First-principles data

crystal & space group & system & lab value & theory & remark & result \\
\hline
Ca$_2$LaFe$_3$O$_9$ & No. 164 & - & - & DFT-PBEsol & - & total magnetic moment per atom 0.6 μ_B/atom \\
BeAgVO$_4$ & No. 82 & neutral interstitial Be, 35-atom simulation cell, with respect to the elemental phases & - & r²SCAN+D3(BJ)-ATM & - & ΔE$_f$ -0.6 eV \\
clinopyroxene magnesium metagermanate & - & Ru-on-Ge substitution, 1 of 8 replaced & undoped MgGeO3 (Pbca): optical gap 5.68 eV (polycrystal, 295 K, diffuse reflectance) & DFT-PBEsol & doubtful & computed largest energy gap near the Fermi level 1.369 eV \\
TaNb$_3$Co$_6$Cu$_2$ & No. 8 & neutral interstitial O atom, 36-atom simulation cell, with respect to the elemental phases & - & DFT-r2SCAN & - & ΔE$_f$ -2.7 eV \\
BaMg$_2$O$_3$(100) slab & No. 71 & 3.5 Å thick layer & - & DFT-HSE06 & - & mean nearest-neighbour (NN) spacing 2.018 Å; film thickness (nucleus to nucleus) 1.687 Å; shortest interatomic distance 1.924 Å \\
NbMo3S4Se4 & Pmm2 & I substituting for S (next to 3 Mo), 1 in 16 & - & optB88-vdW & - & density of states within about 0.4 eV of the Fermi energy 0.282 states/eV per atom \\
Sn$_2$Ge$_2$S$_3$Se$_5$ & No. 6 & 2D sheet, layer number N = 1 & - & PBEsol+D3(BJ) & doubtful & electron affinity 5.6 eV \\
Ti$_3$Zn$_2$O & No. 213 & - & - & DFT-PBEsol & - & density of states within about 0.4 eV of the Fermi energy 0.816 states/eV per atom \\